First-principles data

## Cs₂GeBr₂Cl₄ (I4/mmm)
r2SCAN+rVV10 results
hole mass (in the ab plane): 2.6 m_e
hole mass (along c): 1.2 m_e

## Ti3Pd5 (Ibam)
r²SCAN results
mean Bader charge (Ti): 1.51 e
mean Bader charge (Pd): -0.91 e

## copper cobalt tin selenide (Cu₂CoSnSe₄) (I-42m)
r²SCAN results
volume: 22.6 Å³ per atom
experimental value: volume = 22.72 Å³/atom (diffraction)

## La12InGe5 (Immm)
r²SCAN results
resistivity times mean free path along worst axis: 67.0 ×10⁻¹⁶ Ω m²

## lanthanum vanadium nitride (LaVN₃) (P1)
r2SCAN+SOC results
valence spin splitting: 9 meV
conduction spin splitting: 17 meV

## barium strontium iridium oxide (BaSr₂IrO₆) (P2₁/c)
r2SCAN shifted to the HSE06 gap results
refractive index at long wavelengths: 2.25
electronic permittivity: 5.05
refractive index at 589 nm: 2.56
birefringence at long wavelengths: 0.076
birefringence at 589 nm: 0.214
onset of direct absorption at 1 per μm: 2.33 eV

## sodium cerium yttrium sulfide (Na₄CeY₃S₈) (R-3m)
r²SCAN results
field gradient Vzz (Y): 1.76 ×10²¹ V/m²
field gradient's asymmetry (Y): 0.29

## BiScNbO6 (P42nm)
r²SCAN results
states at the Fermi level per eV per atom of its element (Bi 6s): 0.39
states at the Fermi level per eV per atom of its element (Bi 6p): 0.020
states at the Fermi level per eV per atom of its element (Sc 3d): 0.049
states at the Fermi level per eV per atom of its element (Nb 4d): 0.17
states at the Fermi level per eV per atom of its element (O 2p): 0.15

## intermetallic NbNi₁₅Cu₄ (P4/mmm)
r²SCAN results
magnetic moment: 0.32 μB per atom

## intermetallic PrRuSn (Pnma)
r²SCAN results
states at the Fermi level per eV per atom of its element (Pr 5d): 0.49
states at the Fermi level per eV per atom of its element (Ru 4d): 0.71
states at the Fermi level per eV per atom of its element (Sn 5s): 0.018
states at the Fermi level per eV per atom of its element (Sn 5p): 0.39

## intermetallic Y₅Sn₃ (P6₃/mcm)
r²SCAN results
remark: metallic, and in good metals electrons carry most of the heat
bulk over shear modulus: 1.36
longitudinal sound speed: 4.73 km/s
transverse sound speed: 2.88 km/s
mean sound speed: 3.18 km/s
Debye temperature: 310 K
minimum lattice thermal conductivity: 0.62 W/(m K)

## potassium lanthanum actinium telluride (K₃La₂AcTe₆) (C2/m)
r2SCAN+rVV10 results
electrons per atom (filled shells, Ac 5f): 0.4
band centre from the valence band top (filled shells, Ac 5f): -1.83 eV
electrons per atom (filled shells, Te 5s): 1.7
band centre from the valence band top (filled shells, Te 5s): -9.54 eV
electrons per atom (filled shells, Te 5p): 4.8
band centre from the valence band top (filled shells, Te 5p): -1.15 eV